- wurtzite GaSb (space group P63mc), (10-10) surface, 7.5 Å film: hybrid DFT (HSE06) electron affinity 3.78 eV [observed: GaSb (zincblende, F-43m): electron affinity = 4.03 eV (298 K)]
- (010) CoIn₂Na₃O₆ surface (space group No. 12), 9.4 Å thick: DFT (r2SCAN) electron affinity 2.96 eV
- (112̄0) ordered AlP₀.₅As₀.₅ surface (space group No. 160), 9.9 Å thick: rSCAN electron affinity 4.68 eV
- (112̄0) MgBaC₂O₆ surface (space group No. 166), 7.5 Å thick: PBE0@PBE electron affinity 1.71 eV
- SnGe (space group R-3m), (11-20) surface, 4.4 Å film, hydrogen-capped: DFT (r2SCAN) electron affinity 3.52 eV
- Sn₂GeSe₆, 2D form: DFT (r2SCAN) electron affinity 5.48 eV
- (100) Ga₂InPAs₂ surface (space group No. 44), 6.1 Å thick: HSE06@PBE electron affinity 4.52 eV
- (112̄0) MgPbSe₂ surface (space group No. 166), 8.1 Å thick: SCAN electron affinity 3.31 eV
- (110) rock-salt SnSe surface, 12.6 Å thick: hybrid DFT (HSE06) electron affinity 3.74 eV [observed: SnSe (orthorhombic (GeS-type, Pnma)): electron affinity = 4.03 eV ((100) face, photoemission plus optical absorption)]
- InGaSeTe (space group P3m1), sheet, 2 layers: HSE06@PBE (remark: doubtful) electron affinity 4.56 eV
- InS, 2D form: DFT-PBEsol electron affinity 4.48 eV
- (110) MgPb₂SeTe₂ surface (space group No. 107), 6.3 Å thick: HSE06@PBE electron affinity 3.69 eV
- 3R-WS₂, 2D form, 4-layer-thick film: optB88-vdW (remark: doubtful) electron affinity 4.14 eV
- NaS2 (space group I-42d), (110) surface, 6.9 Å film: PBE+D3 electron affinity 3.34 eV
- (112̄0) ordered GaP₀.₅Sb₀.₅ surface (space group No. 156), 8.3 Å thick: DFT-PBE electron affinity 3.87 eV
- CoCrS₂Br₂, 2D form: HSE03 electron affinity 5.43 eV
- (101̄0) wurtzite ZnO surface (space group No. 186), 5.7 Å thick: optB88-vdW electron affinity 4.38 eV [observed: electron affinity = 4.6 eV (single crystal, (10-10) face, sputtered and annealed, extrapolated to time zero after annealing, ARUPS)]
- (112̄0) VTl₂CS surface (space group No. 187), 5.1 Å thick: r2SCAN+rVV10 electron affinity 3.58 eV
- (100) AlGa₂AsSb₂ surface (space group No. 44), 6.4 Å thick: DFT-PBE electron affinity 4.66 eV
- BiSnSbTe₄ (space group No. 160), 2D form, 2-layer-thick film: hybrid DFT (HSE06) (remark: doubtful) electron affinity 4.25 eV
- tolbachite (CuCl2) (space group C2/m), sheet, 2 layers: PBE+D3(BJ) electron affinity 6.43 eV
- (112̄0) SnGe₂S₃ surface (space group No. 156), 7.7 Å thick: DFT (LDA) electron affinity 4.26 eV
- PbSe (space group Cmcm), sheet, 3 layers: DFT (LDA) electron affinity 3.89 eV [observed: PbSe (Fm-3m): electron affinity = 4.2 eV]
- (010) AlInSc₃N₅ surface (space group No. 8), 8.9 Å thick: DFT-PBEsol electron affinity 2.60 eV